Simulation summary

PET-OMAD-S (machine-learned potential) run on CuAu-ordered Ga₀.₅Al₀.₅N finished: cell volume per atom = 11 Å^3/atom
HSE06+D3 run on antimonselite (Sb₂Se₃), +2% strain applied along the [001] axis finished: lowest zone-center optical phonon frequency (negative if imaginary) = 15.64 cm⁻¹
PBEsol run on TaCu2 (I4/mmm) finished: cell volume per atom = 13 Å^3/atom
PBEsol run on SrCu₂O₂ (I4₁/amd), +0.5% isotropic strain within the (001) plane finished: calculated electronic band gap = 1.8 eV [lab value: unstrained SrCu2O2 (tetragonal, I41/amd): optical gap 3.3 eV (direct, approximate)]
mBEEF run on Ca₂La₂Ru (P4/mmm) finished: cell volume per atom = 36 Å^3/atom
PBEsol+D3(BJ) run on H₄GeNCl₃ (R3), pressurized to 2 GPa finished: calculated smallest valence-to-conduction band gap at the same k-point = 0.700 eV
PBEsol run on MgMo₂Pt₃ (P4/mmm) finished: K_0 = 222 GPa
PBEsol run on RbLiHgTe₂ (Cmme) (remark: doubtful) finished: electron effective mass m* = 0.31 m0
r²SCAN run on Ca2Ga3Al (Cm) finished: mean density of states in a window of roughly ±0.2 eV centred on E_F = 0.291 states/eV per atom
r²SCAN run on Y₂RuCo₃ (R3̄m), fixed Sc₂RuCo₃ cell (remark: without LO-TO splitting) finished: highest-frequency Γ mode without LO–TO splitting = 326 cm⁻¹
vdW-DF2 run on SrCu2Ga (C2/m) finished: cell volume per atom = 23 Å^3/atom [lab value: SrCu2Ga (R-3m): volume 20.96 Å³/atom (diffraction)]
r²SCAN run on ordered Ta₁.₅Nb₀.₅HfC₃ (P3m1) finished: calculated electronic band gap = 0.0 eV